{"compound": "HfVSe2Te2", "space_group": "P-6m2", "system": "on the lattice of HfMoSe2Te2", "method": "PBEsol+DMFT", "largest lasting magnetic moment of any d shell in the paramagnetic regime [μ_B]": 0.924, "largest equal-time local magnetic moment of any d shell [μ_B]": 2.019, "effective mass enhancement": 1.667}
{"compound": "pyrite-type lead dioxide", "expt.": "PbO2 (P42/mnm): volume 13.87 Å³/atom (diffraction)", "method": "PET-MAD-S 1.6+D3(BJ) (machine-learned potential)", "atomic volume [Å³/atom]": 12.8}